In the lab, MnTe (NiAs type, P63/mmc) at ambient pressure shows an ordered moment of 5 μB (for Mn). revPBE gives MnTe (manganese monotelluride) in P6₃/mmc (at 2 GPa) a Fermi-surface average of vF of 3.157 10⁵ m/s and a largest atomic spin magnetic moment of 3.532 μ_B.

Experimentally, unstrained Te (P3221) has a highest zone-centre phonon of 141 cm⁻¹ (Raman at room temperature). r2SCAN predicts that tellurium-I (uniaxial strain ε = +2.4% along [0001]) (remark: without LO-TO splitting) has a top zone-centre optical mode of 138 cm-1.

vdW-DF gives anatase hafnium(IV) oxide in I4₁/amd (+1% biaxial (001) strain at constant perpendicular cell length) a strain energy of 3.993 meV atom⁻¹ and an avg. in-plane stress (+ = tension) of 4.149 GPa.

PBE predicts that Cs2NaCoF6 in Fm-3m has a magnetic moment per atom of 0.40 μB/atom.

PBEsol gives PdNiSi2 in P21/m a min. Si–1NN distance of 2.296 Å and a maximum first-shell Si–neighbour separation r_max of 2.737 Å.

PET-OMat-S (machine-learned potential) gives Ga₂AlAs₃ in Imm2 ((001) in-plane biaxial strain of -0.8%) a lowest q = 0 optical phonon frequency ν_opt (minus sign if imaginary) of 73.91 cm-1.

vdW-DF-cx predicts that Cs3Cl2Br in Immm (-3.6% uniaxial strain along [100], other dimensions held) has an electron effective mass m* of 0.38 m0.

When unstrained La2O3 (Ia-3) is measured, the volume is 18.62 Å³/atom (diffraction). r2SCAN+D4 predicts that La₂O₃ (lanthanum sesquioxide) in P3̄m1 ((101̄0) in-plane biaxial strain of -2.4%) has a V/N of 16.0 Å3/atom.

r2SCAN predicts that InGaPSb in Pmm2 has a V/N of 27.2 Å3/atom.

SevenNet-l3i5 (machine-learned potential) predicts that Fe₃SSe₂ in P3̄m1 has a bulk modulus K of 82 GPa.

PBE gives CoNiSi4 in P4/mmm (-3.6% biaxial strain in the (001) plane) a density of states N(E) averaged over approximately EF ± 0.2 eV of 0.172 states/eV per atom, a strain energy of 23.86 meV atom⁻¹ and an avg. in-plane stress (+ = tension) of -8.235 GPa.

Experimentally, SrS (Fm-3m) has a band gap of 4.3 eV (face-centred cubic). HSE06@PBE gives rock-salt SrS in Fm-3m a calculated bandgap of 3.48 eV.

PBEsol gives ordered Hf₁.₅Zr₁.₅N₂ in Cm (uniaxial strain ε = +2% along [001]) a maximum first-shell Zr–neighbour separation r_max of 2.318 Å and a mean ε_trans of -0.487 %.

rev-vdW-DF2 predicts that ZrSiCSn in P3m1 (fixed GeSiCSn cell) has a density of states N(E) averaged over approximately EF ± 0.4 eV of 0.572 states/eV per atom.

WC gives ZrS₂ (zirconium disulphide) in Fm3̄m (remark: doubtful) a density of states N(E) averaged over approximately EF ± 0.2 eV of 0.185 states/eV per atom.

PBEsol gives NbTiO₄ in Pc (remark: doubtful) a density of states N(E) averaged over approximately EF ± 0.4 eV of 0.488 states/eV per atom and an electron spin polarization in an energy window around EF of 46.33 %.

HSE06@PBE gives Sn₄ZrSe₁₀ in P3̄m1 a calculated bandgap of 0.98 eV.

LDA predicts that MoSeTe in P-6m2 has a hole effective mass mh* harmonically averaged over directions of 0.733 m0, a G_Hill of 39.02 GPa, an E_VRH of 93.30 GPa, an elastic stiffness constant C11 of 167.7 GPa and an elastic stiffness constant C12 of 38.82 GPa.

HSE03 predicts that PbTiO₂S in Amm2 has a calculated bandgap of 1.92 eV.

SCAN gives ZrNb₃Al₂C₂ in P3m1 (at 1.5 GPa) a density of states N(E) averaged over approximately EF ± 0.2 eV of 0.367 states/eV per atom.

MACE-MPA-0+D3(BJ) (machine-learned potential) gives HfZr3O8 in Pmm2 a V/N of 13.0 Å3/atom.

MACE-MPA-0 (machine-learned potential) gives TaTiN₂ in Amm2 a V/N of 10.3 Å3/atom.

MACE-MPA-0 (machine-learned potential) gives Ta₂Se₅ in Cmmm a V/N of 28.2 Å3/atom.

PBE predicts that RbFeTe₂ in C2/c ((100) in-plane biaxial strain of -1.5%) has a magnetic moment per atom of 0.00 μB/atom.

PET-OMAD-S (machine-learned potential) predicts that α-trimagnesium dibismuthide in P3̄m1 (remark: without LO-TO splitting) has a top zone-centre optical mode of 223 cm-1.

vdW-DF gives HfZrSiGeO₈ in Cm a hole effective mass mh* harmonically averaged over directions of 5.001 m0.

HSE03 predicts that InSc₂F₉ in Cmmm has a calculated bandgap of 7.79 eV.

vdW-DF2 predicts that ordered Ge₁.₅Si₁.₅N₄ in R3 has an electron effective mass m* of 0.42 m0.

r2SCAN predicts that TaVO₅ in Pmn2₁ has a calculated bandgap of 1.90 eV.

PBEsol gives LiZnC₁₂ in P6/mmm (+1.6% biaxial (112̄0) strain at constant perpendicular cell length) a density of states N(E) averaged over approximately EF ± 0.4 eV of 0.135 states/eV per atom.

rev-vdW-DF2 gives 1T-tantalum(IV) selenide (remark: without LO-TO splitting) a top zone-centre optical mode of 262 cm-1.

Experiment gives unstrained Se (P3121) a volume of 26.10 Å³/atom (diffraction). r2SCAN+D3(BJ) gives Se (elemental selenium) in P3₁21 ((0001) in-plane biaxial strain of -2%) (remark: doubtful: it relaxed to a cell whose proportions differ from the given one's by over 8%) a V/N of 26.0 Å3/atom.